First-principles data

| formula | space group | case | method | remark | result | observed |
|---|---|---|---|---|---|---|
| marrite (AgPbAsS3) | - | - | r2SCAN | - | volume 24 Å³ per atom | volume = 22.90 Å³/atom (diffraction) |
| MgMnRhPt | - | thin (110)-oriented layer, about 9 Å thick, with Zn for the outermost Mg | HSE06 | - | calculated band gap 0.0 eV | - |
| Ru3Ir2Ni | P3m1 | (11-20) surface, 5.4 Å film | r2SCAN | - | work function 4.7 eV | - |
| orthorhombic SrMgGe (001) surface | Pnma | 16.9 Å film | PBEsol | - | surface energy 0.8 J/m² | - |
| BaPdGa | P213 | (001) surface, 10.2 Å film | r2SCAN | - | surface energy 0.7 J/m² | - |
| tetragonal Mn2In3 | P4/m | - | AM05 | not the ground state | density of states within about 0.4 eV of the Fermi level 0.673 states/eV per atom; spin polarisation near the Fermi level -34.46 %; largest spin moment on one atom 3.663 μB | - |
| monoclinic YSc4AlN6 (100) surface | C2/m | 9.5 Å film | r2SCAN | - | ionization potential 3.3 eV | - |
| orthorhombic Sr2CaGa2Ge2 (010) surface | Immm | 4.6 Å film | PBEsol | - | surface energy 0.8 J/m² | - |